First-principles data

Compound	Space group	Case	Functional	Remark	Result	experiment
Ge2S3Se	Imm2	-	DFT-PBEsol	-	volume 19.9 Å³/atom	-
monoclinic Sn₂Ge₂SSe₃	Pm	-	r2SCAN+rVV10	-	volume 24.9 Å³/atom	-
tetragonal Al₃PAs₂	I-4m2	-	DFT-PBE	without LO-TO splitting	top optical phonon 416 cm-1	-
rock-salt titanium nitride	Fm-3m	-	CHGNet 0.3.0 (machine-learned potential)	-	shear modulus (Hill average) 73.66 GPa; Young's modulus (Hill average) 201.3 GPa; elastic constant C11 389.8 GPa; elastic constant C12 182.9 GPa; elastic constant C44 58.51 GPa; Poisson's ratio (Hill average) 0.367	shear modulus = 176.2 GPa, Young's modulus = 440 GPa, C11 = 625 GPa (cubic), C12 = 165 GPa (cubic), C44 = 163 GPa (cubic), Poisson's ratio = 0.25
rhombohedral Sb	R-3m	+2.25% biaxial strain in the (11-20) plane	DFT-PBE	doubtful: the k-mesh, or the interpolation on it, may be too coarse	density of states within about 0.2 eV of the Fermi level 0.079 states/eV per atom	-
YAl3N4	Cmmm	+1.5% biaxial strain in the (001) plane	GW (G0W0 from PBE)	-	computed smallest direct gap 2.639 eV	-
tetragonal Cs₂CuSbF₆	P4/mmm	external pressure of 10 GPa	PBE0	-	computed band gap 0.65 eV	-
orthorhombic lithium iron nitride	Ibam	+2.4% uniaxial strain parallel to [010]	DFT (LDA)	-	density of states within about 0.4 eV of the Fermi level 0.433 states/eV per atom; spin polarisation near the Fermi level -8.66 %; largest spin moment on one atom 0.174 μB	-
orthorhombic silica	Ama2	+2% equibiaxial strain in (100), other strain components zero	GLLB-SC	-	computed band gap 10.03 eV	unstrained SiO2 (phase not stated): band gap = 8.8 eV (approximate value)
rhombohedral YHfC₂	R-3m	at the lattice parameters of YNbC₂	DFT-PBEsol	-	lowest optical phonon at the zone centre (negative if imaginary) 177.6 cm⁻¹	-
cubic titanium ditelluride	Pa-3	at the lattice parameters of HfTe₂	DFT (r2SCAN)	doubtful: the gap is so narrow that the bands may be crossed or inverted	computed band gap 0.05 eV	unstrained TiTe2 (P-3m1): band gap = 0 eV (metallic, no gap)
rock-salt germanium monosulfide	-	-	rev-vdW-DF2	-	volume 19.8 Å³/atom	GeS (Pnma): volume = 20.48 Å³/atom (diffraction)
tetragonal Al₅P₂As₂Sb	I-4m2	at the lattice parameters of Ga₅P₂As₂Sb	SCAN	-	mean electron mass 0.36 m_e	-
orthorhombic MgGeN2	Pna21	+0.75% biaxial strain in the (001) plane	DFT-PBEsol	-	volume 11.9 Å³/atom	-
BiAsSe₂Te	-	nanosheet, in-plane εxx = εyy = -1%	HSE03	-	computed smallest direct gap 1.514 eV	-
TaW	Pm-3m	-	DFT-PBEsol	-	volume 16.5 Å³/atom	-
rhombohedral Cd₅SeTe₄	R3m	-	PET-OMAD-S (machine-learned potential)	without LO-TO splitting	top optical phonon 183 cm-1	-
2H-tungsten ditelluride	P6₃/mmc	-	r2SCAN+rVV10	-	bulk modulus 40 GPa	-
trigonal Ge₂C	P3m1	-	revPBE	-	density of states within about 0.2 eV of the Fermi level 0.225 states/eV per atom	-
ilmenite-type ZnSnO3	R-3	at 4.5 GPa	MACE-MPA-0 (machine-learned potential)	-	volume 11.6 Å³/atom	-
tetragonal PbCd₂F₆	I4/mmm	+1.5% (001) biaxial strain	DFT-PBE	-	energy relative to the unstrained cell 2.579 meV/atom; mean in-plane stress, positive in tension 2.129 GPa	-
trigonal ZrMoN₂	P-3m1	-	optB86b-vdW	-	density of states within about 0.2 eV of the Fermi level 0.325 states/eV per atom	-
tetragonal HfTiAg	I4mm	+1% (100) biaxial strain	PET-MAD-S 1.6 (machine-learned potential)	-	volume 19.1 Å³/atom	-
tetragonal Y₂PN	P4/mmm	-	optB88-vdW	-	volume 19.0 Å³/atom	-